- PrB4 (P4/mbm): r2SCAN+SOC net moment 0.41 μB/atom; vs measured: saturation moment per atom 0.42 μB (magnetization)
- D019 TiCo3 (P63/mmc), (10-10) surface, 8.7 Å film: MACE-MPA-0 (machine-learned potential) surface energy 2.26 J/m2